Co2Au2Se5 in P2/m by r2SCAN+rVV10 -> volume per atom 19.9 Å³/atom
tetragonal TaCO4 in P42/mnm, tetragonal by r2SCAN+rVV10 -> volume per atom 13.2 Å³/atom
monoclinic Ga4O5 in P21, monoclinic by r2SCAN meta-GGA -> volume per atom 11.8 Å³/atom
B2 RhMn by r2SCAN+rVV10 -> volume per atom 13.7 Å³/atom; vs measured: volume = 14.20 Å³/atom (diffraction)
tetragonal Hf3Ni2Si2O4 in I4/mmm, tetragonal by r2SCAN meta-GGA -> volume per atom 12.2 Å³/atom
orthorhombic RuAuLaO4 in Pmc21, orthorhombic by r2SCAN meta-GGA -> volume per atom 13.8 Å³/atom
triclinic CrSi4O11 in P1, triclinic by r2SCAN+U+rVV10 -> volume per atom 14.4 Å³/atom
orthorhombic NbInTe3 in Amm2, orthorhombic by r2SCAN+rVV10 -> volume per atom 28.3 Å³/atom
hexagonal Tc3SmB2 in P6/mmm, hexagonal by r2SCAN meta-GGA -> volume per atom 14.0 Å³/atom
SiP2O7 in P-1 by r2SCAN meta-GGA -> volume per atom 10.2 Å³/atom; vs measured: SiP2O7 (P21/c): volume = 10.88 Å³/atom (diffraction)
Bi2Mn2O3Se2 in I4/mmm by HSE06 hybrid DFT -> volume per atom 17.2 Å³/atom
trigonal CuCo4C4 in P-3m1, trigonal by r2SCAN meta-GGA -> volume per atom 9.4 Å³/atom
monoclinic Ni4Si3B in Pm, monoclinic by r2SCAN meta-GGA -> volume per atom 11.0 Å³/atom
tetragonal Sn3Mg5Ge2P10 in I-4, tetragonal by r2SCAN meta-GGA -> volume per atom 23.8 Å³/atom
trigonal Ti2Zr2Fe3Li2Na3O15 in P321, trigonal by HSE06 hybrid DFT -> volume per atom 11.2 Å³/atom
monoclinic HfScLaO5 in C2/m, monoclinic by r2SCAN meta-GGA -> volume per atom 13.5 Å³/atom
cubic Sn4Pd4Fe3Ti4 in P-43m, cubic by r2SCAN meta-GGA -> volume per atom 16.5 Å³/atom
monoclinic Sn2BeN2 in P21, monoclinic by r2SCAN+rVV10 -> volume per atom 14.9 Å³/atom
tetragonal Nb2Fe2La5Si2N7 in I4/mmm, tetragonal by r2SCAN meta-GGA -> volume per atom 16.5 Å³/atom
orthorhombic Be2LiBO4 in Pmn21, orthorhombic by r2SCAN meta-GGA -> volume per atom 7.0 Å³/atom
Y2Zr2O2N2I3F in C2/m by r2SCAN+rVV10 -> volume per atom 21.2 Å³/atom
ZrRuF8 in Cccm by r2SCAN+rVV10 -> volume per atom 13.9 Å³/atom
orthorhombic BVO (BiVO4) in Ama2, orthorhombic by r2SCAN meta-GGA -> volume per atom 17.8 Å³/atom; vs measured: BiVO4 (Pbcn): volume = 13.46 Å³/atom (diffraction)
monoclinic silver orthovanadate (Ag3VO4) in C2, monoclinic by r2SCAN meta-GGA -> volume per atom 14.8 Å³/atom; vs measured: Ag3VO4 (C2/c): volume = 14.58 Å³/atom (100 K, diffraction)